compound; symmetry; case; theory; remark; maximum zone-center phonon frequency (no LO-TO splitting) [cm⁻¹]; observed
Ir7Ga; Fm-3m; -; HSE06; without LO-TO splitting; 220; -
Al₂Co₃Mn; P4/mmm, no. 123; -; PBEsol; without LO-TO splitting; 387; -
Pb₂FeTaO₆ (lead iron tantalate); P4/mmm, no. 123; -; MACE-MPA-0 (machine-learned potential); "not the ground state; without LO-TO splitting"; 671; -
antifluorite Mg2Sn; Fm-3m; -; LDA; without LO-TO splitting; 223; highest zone-centre phonon = 221 cm⁻¹ (antifluorite, ceramic, 300 K, Raman spectroscopy)
ZnPbTe₂; R3m, no. 160; -2% biaxial strain in the (0001) plane; rVV10; without LO-TO splitting; 198; -
Ta4Si3P; R-3m; -; PBEsol; without LO-TO splitting; 413; -
NiRhTa₄; I422, no. 97; -; PBEsol; without LO-TO splitting; 344; -
TaPb₂O₄; I4/mmm, no. 139; -; HSE06; without LO-TO splitting; 569; -
Pb₃AlPd₂; Fmm2, no. 42; -; PET-OMAD-S (machine-learned potential); without LO-TO splitting; 162; -
CdGeI₄; C2/m, no. 12; -; r2SCAN+rVV10; without LO-TO splitting; 161; -
CaMg3La2Ir4; C222; -; MACE-MPA-0 (machine-learned potential); without LO-TO splitting; 319; -
InAl₅As₄Bi₂; P3m1, no. 156; -; PET-OMAD-S (machine-learned potential); without LO-TO splitting; 353; -
CdHg2S3; Cc; -; SevenNet-0 (machine-learned potential); without LO-TO splitting; 271; -
GaB₂NSb₂; P3m1, no. 156; -; PBEsol; without LO-TO splitting; 868; -
CdUO₄; Cmmm, no. 65; +2.4% uniaxial strain along [001], other dimensions held; r²SCAN; without LO-TO splitting; 708; -
NbW₂ZrC₄; C2/m, no. 12; -; SevenNet-0 (machine-learned potential); without LO-TO splitting; 579; -
AlNi₄Nb; F4̄3m, no. 216; -; PBEsol; without LO-TO splitting; 426; -
Y₂SiSe; R3̄m, no. 166; -; MACE-MPA-0 (machine-learned potential); without LO-TO splitting; 288; -
C18H8N4O2; C2/m; at 2 GPa; MACE-MPA-0+D3(BJ) (machine-learned potential); without LO-TO splitting; 3259; -
Cs2Na2HfSe4; C222; -; MACE-MPA-0 (machine-learned potential); without LO-TO splitting; 243; -
CaMnPH; P63mc; -; SevenNet-l3i5 (machine-learned potential); "not the ground state; without LO-TO splitting"; 1500; -
Cs2TlRhCl6; Fm-3m; -; LDA; without LO-TO splitting; 320; -
Ni₇PtSi₈; Cm, no. 8; -; PET-OMat-S (machine-learned potential); without LO-TO splitting; 419; -
Al₃Ir₂Fe; P4/mmm, no. 123; -; MACE-MPA-0 (machine-learned potential); without LO-TO splitting; 365; -